compound, symmetry, case, theory, remark, ΔHf [eV atom⁻¹], experiment
C₅GePb₅Sn, #8, -, DFT (LDA), -, 1.21, -
Bi₂O₆PbTi, #25, -, MACE-MPA-0 (machine-learned potential), -, -1.80, -
AuLiTe₄, #13, -, MACE-MPA-0 (machine-learned potential), -, -0.29, -
ordered Sc₀.₆Ga₀.₄N, #139, -, DFT-PBE, doubtful: it includes the strain energy of another functional's geometry, -1.13, -
C₃HfNbTa, #164, P-3m1 order with 33% unlike pairs, DFT-PBE, -, -0.78, -
ordered Sc₀.₆In₀.₄N, #12, -, DFT-PBE, -, -0.96, -
Al₄C₆Ta₃, #166, -, TPSS, doubtful: it includes the strain energy of another functional's geometry, -0.40, -
LiLaRu2O6, Imm2, -, DFT-r2SCAN, -, -1.98, -
HfTiS4, Pc, -, TPSS, doubtful: it includes the strain energy of another functional's geometry, -1.32, -
Ag₂CuSb, #31, -, DFT-r2SCAN, -, 0.12, -
Ba₂LaO₆Pa, #225, -, MACE-MPA-0 (machine-learned potential), -, -3.41, -
ordered In₀.₇₅Ga₀.₂₅P, #215, -, DFT-PBEsol, -, -0.24, -
I₄InNa, #156, -, LDA+SOC, -, -0.90, -
GeHgNa₂O₄, #25, -, MACE-MPA-0 (machine-learned potential), -, -1.24, -
SnS2, -, sheet, DFT (LDA), -, -0.45, -
Ta5Ti2C6Si, R3m, -, SevenNet-l3i5 (machine-learned potential), -, -0.70, -
BaMg₂Sb₂, #164, -, MACE-MPA-0 (machine-learned potential), -, -0.77, -
GaIn₂P₃, #156, -, DFT-r2SCAN, -, -0.39, -
BF₄Rb, #127, -, LAK, doubtful: it includes the strain energy of another functional's geometry, -2.66, "BF4Rb (Pnma): formation enthalpy -1880 kJ/mol, or -3.247 eV/atom (298.15 K, National Bureau of Standards critical evaluation of thermochemical measurements)"
AlAs₄B₃, #44, -, vdW-DF, doubtful: it includes the strain energy of another functional's geometry, 0.26, -
AsGa₃Sb₂, #9, Cc order, DFT-PBEsol, -, -0.18, -
C₂SiTi, #160, -, DFT-PBEsol, -, -0.09, -
Pt₂TaY, #38, -, SevenNet-0 (machine-learned potential), -, -0.86, -
GeHfO₄, #115, -, revPBE, doubtful: it includes the strain energy of another functional's geometry, -2.09, -
FeNi, #187, -, DFT-PBEsol, -, 0.02, -
GeSb₂SeTe₃, #160, -, rVV10, doubtful: it includes the strain energy of another functional's geometry, 0.01, -
Co₃FeMnNi₃, #166, -, DFT-PBE, doubtful: it includes the strain energy of another functional's geometry, 0.00, -
FeIInP, #99, -, rev-vdW-DF2, -, 0.12, -
AuNiPdSn, P3m1, -, PET-OMat-S (machine-learned potential), -, -0.09, -
Ag₂AuLu₄Ru, #166, -, vdW-DF-cx, -, -0.52, -
As₃Ga₅InSb₃, #8, -, DFT-PBEsol, -, -0.16, -
CaO₈PbPt₃, #160, -, SevenNet-0 (machine-learned potential), -, -1.07, -